Computed values

| compound | space group | system | method | remark | volume [Å³ per atom] | lab value |
|---|---|---|---|---|---|---|
| α-Ca | - | - | r²SCAN | - | 43.1 | volume 43.63 Å³/atom (299 K, diffraction) |
| Be | P6₃/mmc | - | AM05 | - | 7.9 | volume 8.11 Å³/atom (diffraction) |
| fluorite-type VH₂ | - | - | PBE | - | 6.2 | volume 6.49 Å³/atom (diffraction) |
| NaNCO | R3m | 2.5 GPa | r²SCAN | - | 12.8 | NaNCO (R3m) at ambient pressure: volume 13.93 Å³/atom (diffraction) |
| fluorite-type SrCl₂ | - | uniaxially strained by -3% along [111] | PBEsol | - | 27.2 | unstrained SrCl2 (Fm-3m): volume 28.23 Å³/atom (diffraction) |
| zinc-blende ZnSe | - | - | LAK | - | 23.8 | volume 22.76 Å³/atom (diffraction) |
| AlGa2N2P | I-4m2 | - | PBEsol | - | 13.5 | - |
| zinc-blende ZnS | F-43m | - | MACE-MPA-0 (machine-learned potential) | - | 20.2 | volume 19.84 Å³/atom (diffraction) |
| cubic perovskite CsCaF3 | Pm-3m | - | PBEsol | - | 18.1 | - |
| rock-salt ZrN | Fm-3m | at 16 GPa | MACE-MPA-0 (machine-learned potential) | - | 11.6 | ZrN (Fm-3m) at ambient pressure: volume 11.99 Å³/atom (diffraction) |
| rock-salt TiN | Fm3̄m | uniaxially strained by +1.6% along [111] | PBEsol | - | 9.4 | unstrained TiN (Fm-3m): volume 9.49 Å³/atom (diffraction) |
| SrCa₂NBi | P4/mmm | - | PET-OMAD-S (machine-learned potential) | - | 24.4 | - |
| Ca₃Al₂Si₂ | Immm | - | r²SCAN | - | 24.5 | volume 23.85 Å³/atom (diffraction) |
| fluorite CdF2 | Fm-3m | at 12 GPa | PET-OMAD-S+D3(BJ) (machine-learned potential) | - | 11.8 | CdF2 (Fm-3m) at ambient pressure: volume 13.03 Å³/atom (diffraction) |
| α-Ti | P6₃/mmc | - | PBE | - | 17.4 | volume 17.66 Å³/atom (diffraction) |
| MoTiN₂ | P6̄m2 | - | r²SCAN | - | 9.7 | - |
| B3 AlAs | - | - | GFN1-xTB (tight binding) | - | 21.7 | volume 22.67 Å³/atom (diffraction) |
| CsCl-type RuSi | Pm3̄m | uniaxially strained by +1.5% along [110] | PBEsol | - | 12.4 | - |
| A15 Cr₃Si | - | - | LDA | - | 10.9 | volume 11.81 Å³/atom (diffraction) |
| ZnCS₃ | R3̄c | - | RPBE | - | 18.9 | - |
| 4H-Ge | P63/mmc | started as P63/mmc | Tersoff (force field) | - | 22.6 | Ge (Fd-3m): volume 22.63 Å³/atom (diffraction) |
| fcc Al | - | (001)-plane biaxial strain: +1.5% | PBEsol | doubtful: the k-mesh, or the interpolation on it, may be too coarse | 16.5 | unstrained Al (Fm-3m): volume 16.41 Å³/atom (diffraction) |
| TiRuPtSi₂ | I4̄m2 | - | r²SCAN | - | 15.1 | - |
| SnSi3 | P-4m2 | -2.4% uniaxial strain along [100] | PW91 | - | 23.5 | - |
| Rb | I4/mmm | - | PBEsol+D3(BJ) | - | 78.8 | Rb (Im-3m): volume 87.10 Å³/atom (5 K, diffraction) |
| rutile SnO2 | P42/mnm | -1.5% biaxial strain in the (001) plane | rigid-ion Morse (force field) | - | 11.7 | unstrained SnO2 (P42/mnm): volume 11.91 Å³/atom (diffraction) |
| D022 TaAl₃ | - | - | PBE | - | 16.0 | volume 15.75 Å³/atom (293 K, diffraction) |
| ZrTiN2 | P4/nmm | 2 + 2 superlattice | PBE | - | 11.0 | - |
| fluorite-type LuH₂ | - | - | WC | - | 10.1 | volume 10.62 Å³/atom (diffraction) |
| SiC | P-6m2 | - | GFN1-xTB (tight binding) | - | 16.0 | SiC (R3m): volume 10.33 Å³/atom (diffraction) |
| CuAl2 | P4/mmm | - | WC | - | 16.0 | CuAl2 (I4/mcm): volume 14.96 Å³/atom (diffraction) |
| rock-salt LaS | Fm-3m | -2% biaxial strain in the (001) plane | optB88-vdW | - | 24.8 | unstrained LaS (Fm-3m): volume 24.24 Å³/atom (diffraction) |